DFT results

## Ba3Tb2P4S16 (Pbcn), on the r2SCAN structure
DD-RSH-CAM results
remark: 4f levels left out
theoretical band gap: 4.12 eV

## monoclinic W$_{3}$Eu$_{2}$O$_{12}$ (C2/c, #15)
hybrid DFT (HSE06) results
lattice constant a: 7.718 Å
lattice constant b: 11.507 Å
lattice constant c: 11.471 Å
cell angle β: 109.55 degrees

## cubic GdN (Fm$\bar{3}$m, #225)
LAK results
lattice constant a: 5.028 Å
expt.: a = 4.97 Å (fcc)

## magnesite (MgCO$_{3}$)
DFT (r2SCAN) results
electronic permittivity: 2.63

## body-centered tetragonal NbO$_{2}$ (I4$_{1}$/a, #88)
HSE06+D3 results
elastic constant C33: 432 GPa
elastic constant C44: 94.3 GPa
elastic constant C66: 55.6 GPa
expt.: C33 = 388 GPa (295 K, ultrasonic velocities), C44 = 94 GPa (single crystal, 293 K), C66 = 57 GPa (low-temperature phase (distorted rutile), single crystal, low temperature)

## CsCl-type AlFe
optB86b-vdW results
lattice constant a: 2.858 Å
expt.: a = 2.9 Å (CsCl type)

## hcp Hf (P63/mmc)
rVV10 results
longitudinal speed of sound: 3.78 km/s
transverse speed of sound: 2.08 km/s
Debye temperature: 243 K
expt.: longitudinal speed of sound = 3.86 km/s (ultrasonic), transverse speed of sound = 2000 m/s (hcp), Debye temperature = 252 K (99.96% purity)

## Sr3Ga3TaSi2O14 (P321)
r2SCAN0 results
electronic permittivity: 3.00

## zinc-blende CdTe
B3LYP results
bulk modulus: 34 GPa
expt.: bulk modulus = 42 GPa (zincblende, powder, high-pressure XRD)

## cubic SnNb$_{3}$
DFT (r2SCAN) results
volume: 18.7 Å³/atom
expt.: volume = 18.42 Å³/atom (diffraction)

## half-Heusler CoTiSb
OFR2 results
elastic constant C33: 287 GPa
elastic constant C44: 74.0 GPa
elastic constant C66: 74.0 GPa

## orthorhombic Nd$_{2}$Te$_{3}$ (Pnma, #62)
BLYP results
remark: 4f levels left out
theoretical band gap: 0.27 eV
expt.: Nd2Te3 (Th3P4 type, I-43d): band gap = 0.6 eV

## monoclinic Zn$_{2}$MoO$_{7}$Se (P2$_{1}$, #4)
revTPSS results
volume: 14.1 Å³/atom
expt.: volume = 13.87 Å³/atom (293 K, diffraction)

## monoclinic V$_{2}$NaO$_{4}$ (C2/c, #15)
optB86b-vdW results
lattice constant a: 11.926 Å
lattice constant b: 5.598 Å
lattice constant c: 4.879 Å
cell angle β: 106.06 degrees

## garnet-type Al$_{2}$Co$_{3}$Si$_{3}$O$_{12}$
hybrid DFT (HSE06) results
volume: 9.4 Å³/atom
expt.: volume = 9.41 Å³/atom (diffraction)

## hexagonal Bi$_{5}$Ti$_{3}$Cs (P6/mmm, #191)
r2SCAN0 results
volume: 31.1 Å³/atom